First-principles data

CuRhTi (Cmcm) | PET-OMat-S (machine-learned potential) | bulk modulus 157 GPa
PdCa₆Sb₂ (P6̄2m) | DFT (PBEsol) | density of states within about 0.4 eV of the Fermi level 0.593 states/eV per atom | shear modulus (Hill average) 21.53 GPa | Young's modulus (Hill average) 54.72 GPa | elastic constant C11 68.91 GPa | elastic constant C12 26.39 GPa | elastic constant C13 26.24 GPa
V₂MgO₄ (Imma) | BEEF-vdW | density of states within about 0.4 eV of the Fermi level 0.405 states/eV per atom | spin polarisation near the Fermi level 96.99 % | largest spin moment on one atom 2.040 μB; vs lab value: V2MgO4 (tetragonally distorted spinel, I-4m2): ordered moment = 0.47 μB (for V, neutron diffraction)
Pd₂Te₂SeS (P2₁) | r2SCAN meta-GGA (remark: doubtful: it includes the strain energy of another functional's geometry) | formation energy -0.22 eV per atom
Co₃IrNb₂(101̄0) (P6₃/mmc), 4.1 Å film | HSE12s (remark: doubtful: the cells may be in different spin or electronic states, so their differences needn't come from the stated change) | work function 3.65 eV
Ga₃P₂As (P6₃mc), neutral missing phosphorus atom (site 1 of 2), 36-atom cell, from the pure elements | mBEEF (remark: doubtful: it includes the strain energy of another functional's geometry) | formation energy 3.91 eV
Ga₂AgPt₂(100) (P4/mbm), 11.1 Å film | DFT (PBEsol) | work function 5.02 eV
NiCo₃La₄O₁₀ (P1̄) | DFT (PBEsol) | formation energy -2.25 eV per atom
Zn₂Cd₃S₂Te₃(112̄0) (R3m), 4.3 Å film | r2SCAN meta-GGA | ionization energy 5.86 eV
Sc₅GeS₄(110) (I4/m), 11.7 Å film | DFT-LDA | density of states within about 0.2 eV of the Fermi level 0.520 states/eV per atom
WSSe (Pnma), neutral missing tungsten atom, 24-atom cell, from the pure elements | PET-MAD-S 1.6+D3(BJ) (machine-learned potential) | formation energy 4.67 eV
Pt₂Ti₂Se₅Te₃ (P3m1) | r2SCAN+D3(BJ) | density of states within about 0.4 eV of the Fermi level 0.446 states/eV per atom | spin polarisation near the Fermi level 16.63 % | largest spin moment on one atom 0.219 μB
Hf2Pt2InSb (I-42d) | HSE06 hybrid DFT | electron effective mass 0.64 electron masses
PdRhY₂(110) (Fm3̄m), 9.7 Å film | r2SCAN meta-GGA | density of states within about 0.2 eV of the Fermi level 0.549 states/eV per atom
Hg₂MgSSe₂(010) (Cmc2₁), 7.3 Å film | r2SCAN+D3(BJ)-ATM | surface energy 0.37 J/m²
ZrSe₂Br₂ (C2/m), tellurium atom occupying a bromine lattice site, 1 in 12 | HSE06+D3 | calculated widest gap near the Fermi level 1.214 eV | calculated gap between filled and empty levels 1.214 eV | net spin moment of the cell 1 μB | largest spin moment on one atom 0.558 μB
Sn2GeSi (Pm), (010) surface, 14.8 Å film, hydrogen-capped | DFT (PBEsol) | surface energy relative to the bulk and H2 molecules 0.271 J/m²
NiLaO₃ (Imma), neutral missing lanthanum atom, 40-atom cell, from the pure elements | HSE06 hybrid DFT (remark: doubtful: it includes the strain energy of another functional's geometry) | formation energy 12.88 eV
Al₂CoTeO₈(010) (Cmmm), 9.5 Å film | HSE12s | ionization energy 9.03 eV
PdTa₅(110) (P4/mmm), 4.6 Å film | DFT-LDA | work function 4.52 eV
VBaS₃(110) (Cmc2₁), 5.7 Å film | DFT (PBEsol) | magnetic moment 0.10 μB per atom
NiNaO₆I (P312) | HSE06 hybrid DFT | calculated band gap 3.29 eV
CaCsSbBr₆ (P312) | MACE-MPA-0 (machine-learned potential) | lowest optical phonon at the zone centre (negative if imaginary) 28.25 cm⁻¹
La4HfZrO10 (Amm2), neutral O vacancy (next to 1 Hf), 48-atom cell | r2SCAN+D3(BJ) | calculated widest gap near the Fermi level 3.232 eV | calculated gap between filled and empty levels 0.866 eV